Computed values

| Compound | Symmetry | measured | Theory | Result |
|---|---|---|---|---|
| Na<sub>2</sub>TiO<sub>3</sub> | Cmc2<sub>1</sub>, #36 | Na2TiO3 (phase not stated): density 3.19 g/cm³ | HSE06 | calculated direct band gap 5.97 eV; calculated density 2.67 g cm⁻³ |
| Cs<sub>2</sub>MgF<sub>4</sub> | I4/mmm, #139 | - | HSE06 | calculated direct band gap 8.38 eV; calculated density 4.59 g cm⁻³; energy above the lowest-energy combination of other phases 12 meV/atom |
| LiF | P6<sub>3</sub>/mmc, #194 | LiF (Fm-3m): band gap 13.6 eV (direct, at zone centre) | r²SCAN+rVV10 | calculated direct band gap 8.49 eV |
| La<sub>4</sub>Ag<sub>6</sub>O<sub>4</sub>Se<sub>5</sub> | I4/mmm, #139 | - | HSE06 | calculated direct band gap 1.19 eV |
| MgCuAs | P4/nmm, #129 | - | HSE06 | calculated direct band gap 0.46 eV |
| AgP<sub>2</sub> | P2<sub>1</sub>/c, #14 | - | HSE06 | calculated direct band gap 1.34 eV |
| VF3 | R-3c | - | r²SCAN+U+rVV10 | calculated direct band gap 1.15 eV |
| KTaN<sub>2</sub> | R-3m, #166 | KTaN2 (Pbca): band gap 2.5 eV (powder, diffuse reflectance) | PBE | calculated direct band gap 1.86 eV |
| ScPdAs | F-43m, #216 | - | HSE06 | calculated direct band gap 1.12 eV |
| low quartz (SiO<sub>2</sub>) | - | SiO2 (P42/mnm): optical gap 8.75 eV (single crystal, 290 K, optical absorption threshold) | HSE06 | calculated direct band gap 8.08 eV |
| LiAlS<sub>2</sub> | I-42d, #122 | - | PBE0 | calculated direct band gap 5.31 eV; calculated density 2.05 g cm⁻³ |
| Lu<sub>3</sub>ScO<sub>6</sub> | R-3, #148 | - | HSE06 | calculated direct band gap 5.92 eV; calculated density 8.22 g cm⁻³; energy above the lowest-energy combination of other phases -5 meV/atom |